DFT results

ordered MgSiAs<sub>1.5</sub>P<sub>0.5</sub> (C2) by r²SCAN, at 300 K with vibrations → V(300 K) from r2SCAN with phonon contributions 22.87 Å^3/atom
CaZn2N2 (P-3m1) by r²SCAN, at 300 K with vibrations → V(300 K) from r2SCAN with phonon contributions 12.43 Å^3/atom
ScHf<sub>2</sub>N<sub>3</sub> (P-3m1) by r²SCAN, at 300 K with vibrations → V(300 K) from r2SCAN with phonon contributions 11.61 Å^3/atom
D03-ordered Fe<sub>3</sub>Al by r²SCAN, at 300 K with vibrations → V(300 K) from r2SCAN with phonon contributions 12.26 Å^3/atom
LaLuAl4 (R-3m) by r²SCAN+rVV10, at 300 K with vibrations → V(300 K) from r2SCAN with phonon contributions 20.75 Å^3/atom
FeCo<sub>2</sub> (P4/mmm) by r²SCAN, at 300 K with vibrations → V(300 K) from r2SCAN with phonon contributions 11.37 Å^3/atom
D03 FeCo<sub>3</sub> by r²SCAN, at 300 K with vibrations → V(300 K) from r2SCAN with phonon contributions 11.28 Å^3/atom
ScCo<sub>2</sub>Sn<sub>2</sub> (Pmmn) by r²SCAN, at 300 K with vibrations → V(300 K) from r2SCAN with phonon contributions 17.83 Å^3/atom
cubic antiperovskite K<sub>3</sub>OI by r²SCAN, at 300 K with vibrations → V(300 K) from r2SCAN with phonon contributions 30.58 Å^3/atom; vs measured: volume 29.49 Å³/atom (diffraction)
Cd3BeSe4 (I-42m) by r²SCAN, at 300 K with vibrations → V(300 K) from r2SCAN with phonon contributions 25.54 Å^3/atom
chalcopyrite ZnSnP<sub>2</sub> (I-42d) by r²SCAN, at 300 K with vibrations → V(300 K) from r2SCAN with phonon contributions 22.77 Å^3/atom
Bi<sub>3</sub>Sb (R3m) by r²SCAN+rVV10, at 300 K with vibrations → V(300 K) from r2SCAN with phonon contributions 34.70 Å^3/atom
SmPdSb<sub>2</sub> (P4/nmm) by r²SCAN, at 300 K with vibrations → V(300 K) from r2SCAN with phonon contributions 24.59 Å^3/atom
Rh4Zn3Ge (P4/mmm) by r²SCAN, at 300 K with vibrations → V(300 K) from r2SCAN with phonon contributions 13.46 Å^3/atom
ZrCoGa (P-62m) by r²SCAN, at 300 K with vibrations → V(300 K) from r2SCAN with phonon contributions 15.64 Å^3/atom
inverse perovskite Sc<sub>3</sub>InC by r²SCAN, at 300 K with vibrations → V(300 K) from r2SCAN with phonon contributions 18.93 Å^3/atom